First-principles data

Ag2Mn(BO3)2 [R-3] / r2SCAN+U / average volume per atom: 10.5 Å³/atom
K2NaIrO4 [I-4] / DFT (r2SCAN) / average volume per atom: 16.7 Å³/atom
K3BiO3 [I-43m] / DFT (r2SCAN) / average volume per atom: 21.8 Å³/atom
K3Sm3HfS8 [R-3m] / r2SCAN+rVV10 / average volume per atom: 27.4 Å³/atom
Rb3TlS3 [C2/m] / r2SCAN+rVV10 / average volume per atom: 33.9 Å³/atom
La4MgCo [F-43m] / DFT (r2SCAN) / average volume per atom: 29.7 Å³/atom
Tl2CaCoF6 [R-3m] / r2SCAN+U / average volume per atom: 15.7 Å³/atom
ZrSn2 [P6_222] / DFT (r2SCAN) / average volume per atom: 22.8 Å³/atom
HfPt3Zn2 [P-3m1] / DFT (r2SCAN) / average volume per atom: 15.6 Å³/atom
P4N4F8 [P21/c] / r2SCAN+rVV10 / average volume per atom: 13.4 Å³/atom [experimental value: volume 15.58 Å³/atom (diffraction)]
Mg4Pd2Sn3 [C2/m] / DFT (r2SCAN) / average volume per atom: 20.5 Å³/atom
Na5ErMo4O16 [I41/a] / DFT (r2SCAN) / average volume per atom: 14.0 Å³/atom
K2PmErTe4 [P2/m] / r2SCAN+rVV10 / average volume per atom: 35.4 Å³/atom
AcGaHfO5 [C2/c] / DFT (r2SCAN) / average volume per atom: 14.4 Å³/atom
Mn4GaAlC2 [P-6m2] / DFT (r2SCAN) / average volume per atom: 11.3 Å³/atom
Cs3LaF6 [C2/m] / DFT (r2SCAN) / average volume per atom: 25.6 Å³/atom